Comparing methods with experiment: lattice constant a

TmP (Fm-3m)
- calculated, PBEsol: 5.533 Å
- measured: 5.573 Å (NaCl type)

fluorite-type AuGa2
- calculated, PBE0: 6.115 Å
- calculated, LDA: 6.021 Å
- calculated, PBE: 6.209 Å
- measured: 6.079 Å (polycrystal, X-ray diffraction)
- measured: 6.07 Å (fluorite type (C1))
- measured: 6.075 Å (fluorite type)
- measured: 6.06 Å (C1 (fluorite or antifluorite type))

V2H (I41/amd)
- calculated, r2SCAN: 5.853 Å
- calculated, PBEsol: 5.811 Å
- calculated, PBE: 5.881 Å
- measured: 6.001 Å (β1, tetragonal)
- measured: 6.035 Å (β1, tetragonal, neutron diffraction)

NbAs (I41md)
- calculated, PBEsol: 3.44 Å
- calculated, PBE: 3.472 Å
- calculated, r2SCAN: 3.457 Å
- measured: 3.45 Å (single crystal, 295 K, single-crystal X-ray diffraction)
- measured: 3.452 Å (NbAs type)

K2SiF6 (Fm-3m)
- calculated, LDA: 7.786 Å
- measured: 8.184 Å (hieratite, X-ray powder diffraction)
- measured: 8.19 Å (J1_1 (K2PtCl6 type), diffraction)
- measured: 8.17 Å (K2PtCl6 type)
- measured: 8.174 Å (K2PtCl6 type)

GdB12 (Fm-3m)
- calculated, PBEsol: 7.474 Å
- measured: 7.524 Å (UB12 type, X-ray powder diffraction)

Re3As7 (Im-3m)
- calculated, r2SCAN: 8.797 Å
- measured: 8.716 Å (diffraction)
- measured: 8.714 Å (diffraction)

L21 MgNi2Sb
- calculated, PBEsol: 6.097 Å
- calculated, r2SCAN: 6.111 Å
- measured: 6.06 Å (Cu2AlMn type (L21))

Y2Zn17 (R-3m)
- calculated, PBEsol: 8.812 Å
- calculated, r2SCAN: 8.867 Å
- calculated, PBE: 8.984 Å
- measured: 8.972 Å (diffraction)
- measured: 8.971 Å (single crystal, single-crystal diffraction)

cubic Rb3Bi (Fm-3m)
- calculated, PBEsol: 8.914 Å
- calculated, r2SCAN: 9 Å
- calculated, HSE06: 9.045 Å
- measured: 8.98 Å (BiF3 type, phase stable above 503 K)

double perovskite MgPb2TeO6 (Fm-3m)
- calculated, r2SCAN: 7.985 Å
- calculated, PBE: 8.073 Å
- measured: 7.994 Å (cubic, powder, 298 K)
- measured: 7.99 Å (cubic)

Li2CdPb (Fm-3m)
- calculated, PBEsol: 6.736 Å
- calculated, PBE: 6.856 Å
- calculated, r2SCAN: 6.795 Å
- measured: 6.69 Å (diffraction)

Pd5GaAs (P4/mmm)
- calculated, PBEsol: 3.932 Å
- measured: 3.949 Å (tetragonal)

NaMgBi (P4/nmm)
- calculated, r2SCAN: 4.716 Å
- measured: 4.712 Å (single crystal, 298 K, single-crystal X-ray diffraction)

V3Sb2 (R-3m)
- calculated, r2SCAN: 5.491 Å
- measured: 5.551 Å (Fe3Sn2 type, X-ray diffraction)
- measured: 5.554 Å (295 K, powder XRD)
- measured: 5.544 Å (295 K, powder XRD)

cubic CsHgCl3
- calculated, PBEsol: 5.278 Å
- calculated, r2SCAN: 5.33 Å
- calculated, PBE: 5.401 Å
- measured: 5.45 Å (perovskite, cubic perovskite cell)
- measured: 5.44 Å (perovskite)